First-principles data

MnGeO$_{4}$ (space group No. 109), start: HSE06 by G₀W₀@HSE06 => G0W0 quasiparticle band gap with an HSE06 starting point 2.69 eV, spin-conserving E$_{g}$^dir (G0W0/HSE06) 3.01 eV, CBM spin splitting ΔE$_{CBM}$ (G₀W₀/HSE06) 0.00 eV, valence band edge spin splitting (HSE06+G0W0) 0.00 eV
NaCrS$_{2}$ (space group No. 227) by r2SCAN+rVV10 => maximum atomic magnetic moment μ$_{max}$ 2.84 μ_B, J$_{s}$ 0.50 T, energy of the lowest non-ferromagnetic order relative to the ferromagnetic state 19 meV per magnetic atom [measured: NaCrS2 (O3-type layered, rhombohedral, R-3m): ordered moment 3 μB (for Cr, quoted experimental value)]
HfSnS$_{3}$ (space group No. 62) by DFT (r2SCAN) => mean atomic volume 24.7 Å^3/atom [measured: volume 23.42 Å³/atom (diffraction)]
KCrVO$_{6}$ (space group No. 2) by r2SCAN+rVV10 => net spin moment 0.00 Bohr magnetons per atom
La$_{3}$SbO$_{4}$Cl$_{4}$ (space group No. 99) by r2SCAN+D3 => mass density 5.44 g cm⁻³
MoF3 (space group P4/mmm) by DFT (r2SCAN) => enthalpy of formation -2.57 eV/atom
rhombohedral YOF (space group R-3m), start: r²SCAN by G₀W₀@r2SCAN => smallest direct quasiparticle gap from G0W0 on top of r2SCAN 7.56 eV, G₀W₀/r²SCAN gap difference E$_{g}$(direct) − E$_{g}$(fundamental) 0.00 eV [measured: band gap 7.2 eV (powder)]
Rb$_{2}$MgHfS$_{4}$ (space group No. 5) by r2SCAN+rVV10 => theoretical band gap 3.45 eV
Li$_{4}$MgIrO$_{6}$ (space group No. 5) by DFT (r2SCAN) => enthalpy of formation -1.91 eV/atom
CsTlTa$_{2}$O$_{6}$ (space group No. 99) by DFT (PBEsol) => mass density 7.90 g cm⁻³
ZnBePN$_{3}$ (space group No. 9) by hybrid DFT (HSE06) => theoretical E$_{g}$^dir 6.36 eV
Sr3UO6 (space group P21/c) by r2SCANh => enthalpy of formation -3.37 eV/atom [measured: Sr3UO6 (P21): formation enthalpy -3263.5 kJ/mol (single crystal, 298.15 K, solution calorimetry)]